crystal	space group	system	measured	theory	remark	result
HfZrN₂	#123	-	-	PET-OMAD-S (machine-learned potential)	-	Voigt–Reuss–Hill shear modulus 145.6 GPa; isotropic Young's modulus in the Voigt–Reuss–Hill (VRH) scheme 366.9 GPa; C11 437.1 GPa; C12 224.8 GPa; C13 101.7 GPa; C33 564.8 GPa
PTO	#221	lattice parameters set to PbSnO₃ values	-	PBEsol	doubtful	lowest zone-center optical phonon frequency (negative if imaginary) -307.4 cm^-1
GeSi₄C₅	#160	-	-	PBEsol	-	cell volume per atom 11 Å³ per atom
O3-NaCoO2	R-3m	-	-	revPBE	-	calculated VBM–CBM gap 0.8 eV
Cd3SeTe2	Imm2	-	-	HSEsol	-	calculated VBM–CBM gap 1.2 eV
InTiO3	Pm-3m	-	-	MACE-MPA-0 (machine-learned potential)	-	longitudinal wave velocity of the polycrystalline aggregate 7.333 km s⁻¹; transverse sound velocity v_t of the polycrystalline aggregate 3.489 km s⁻¹; elastic Debye temperature θ_D 507.3 K
27R-SiC	R3m	-1.6% uniaxial strain along [1-100]	unstrained SiC (alpha, wurtzite, P63mc): hole mass 1 m_e (300 K)	PBEsol	-	hole effective mass (harmonic mean over directions) 0.680 m0; E_strain 3.939 meV atom⁻¹; uniaxial stress σ (positive in tension) -7.569 GPa
TaTi₃Si₄	#47	under biaxial strain of -1.2% in the (100) plane	-	MACE-MPA-0 (machine-learned potential)	-	E_strain 2.281 meV atom⁻¹; average in-plane normal stress (+ tensile, − compressive) -2.031 GPa
Ba₂SrTi₃O₉	#8	under biaxial strain of +0.75% in the (001) plane	-	SevenNet-l3i5 (machine-learned potential)	-	cell volume per atom 13 Å³ per atom
ScAlIn₂O₆	#146	[0001] axis strained uniaxially by -4.5%	-	PBEsol	-	E_strain 14.50 meV atom⁻¹; uniaxial stress σ (positive in tension) -8.823 GPa
hcp palladium	#194	-	-	PBE	-	density of states within about 0.2 eV of the Fermi energy 2.467 states/eV per atom; mean Fermi speed 2.335 10⁵ m/s
As2Se3	C2/m	-2% biaxial strain in the (100) plane	-	PBE+D3(BJ)	without LO-TO splitting	highest Γ-point phonon frequency 247 cm^-1
Cs₂Pb₂Cl₃Br₃	#115	under biaxial strain of +3% in the (001) plane, other dimensions fixed	-	PBE	-	hole effective mass (harmonic mean over directions) 0.227 m0; average in-plane normal stress (+ tensile, − compressive) 1.311 GPa
MgZnIn₄O₈	#216	-	-	PBE+U	-	calculated direct band gap 1.515 eV
MgHg₂ZnTe₄	#25	-	-	PBEsol	doubtful: the gap is so narrow that the bands may be inverted	hole effective mass (harmonic mean over directions) 0.073 m0
o-silicon diphosphide	#55	+1.5% shear, axes [010] and [001]	unstrained SiP2 (Pbam): optical gap 1.89 eV (300 K, optical absorption)	r2SCAN+D3(BJ)	-	calculated VBM–CBM gap 1.4 eV
Nb2O5	Pbam	at 10 GPa	Nb2O5 (orthorhombic, Pbam) at ambient pressure: band gap 3.5 eV	HSE06@PBE	-	calculated direct band gap 3.695 eV
EuNi₂Ge₂	#139	-	-	SevenNet-l3i5 (machine-learned potential)	-	cell volume per atom 17 Å³ per atom
MnSb2F12	-	sheet	-	r2SCAN	-	cell length a 5.109 Å; b-axis lattice constant 5.542 Å; mean NN distance 1.910 Å; thickness d from the bottommost to the topmost atom 7.387 Å; shortest bond length from Mn to its first coordination sphere 2.110 Å; longest Mn–X distance (X = first-shell neighbor) 2.115 Å
rhombohedral molybdenum disulphide	-	pressurized to 0.5 GPa	MoS2 (P63/mmc) at ambient pressure: highest zone-centre phonon 470 cm⁻¹ (300 K, infrared reflectivity)	PBE+D3(BJ)	without LO-TO splitting	highest Γ-point phonon frequency 464 cm^-1
NaLiCrO₄	#63	+4.5% shear, axes [001] and [100]	-	LAK	doubtful	calculated VBM–CBM gap 2.4 eV
LaRu₃GeSi	#191	-	-	SevenNet-l3i5 (machine-learned potential)	-	cell volume per atom 17 Å³ per atom
chromium(II) iodide	#4	-	CrI2 (Cmc21): ordered moment 2.95 μB (for Cr, 8 K, time-of-flight neutron powder diffraction)	HSE06	-	largest atomic spin magnetic moment 3.814 Bohr magnetons
PtCu₃Al₈	#5	-	-	PBE	-	density of states within about 0.4 eV of the Fermi energy 0.349 states/eV per atom
Ga₂TeSe	#160	-	GaTe0.5Se0.5 (alloy, monoclinic, C2/m): band gap 1.8 eV (nanostructure, photoluminescence)	PBE+D3(BJ)	-	calculated direct band gap 0.298 eV
Ti₂CrCN₂	#156	lattice parameters set to Ti₂HfCN₂ values	-	PBE	doubtful	density of states within about 0.2 eV of the Fermi energy 0.305 states/eV per atom; near-E_F spin polarization -42.19 %
In₃Ga₂P₄As	#160	-	-	GFN1-xTB (tight binding)	without LO-TO splitting	highest Γ-point phonon frequency 370 cm^-1
GeSi3O8	Immm	-	-	LDA	-	calculated direct band gap 3.784 eV
PbSnCl₄	#129	-	-	rev-vdW-DF2	doubtful: it includes the strain energy of another functional's geometry	E_f -1.2 eV per atom
Sr2TiCrO6	P4/mmm	-	-	PBEsol	-	E_f -2.9 eV per atom
ZrWSi₂	#187	-	-	PBE	-	density of states within about 0.2 eV of the Fermi energy 0.775 states/eV per atom; mean Fermi speed 3.954 10⁵ m/s; intraband plasma frequency ω_p (isotropic average) 4.603 eV; in-plane Drude plasma frequency 4.597 eV; intraband plasma frequency ω_p (E ∥ c) 4.615 eV; ⟨ρλ⟩ (orientational average) 10.70 10⁻¹⁶ Ω m²
LaRu₃Si₂	#191	under biaxial strain of -2.4% in the (0001) plane, other dimensions fixed	-	PBEsol	-	density of states within about 0.2 eV of the Fermi energy 0.887 states/eV per atom; E_strain 24.98 meV atom⁻¹; average in-plane normal stress (+ tensile, − compressive) -10.66 GPa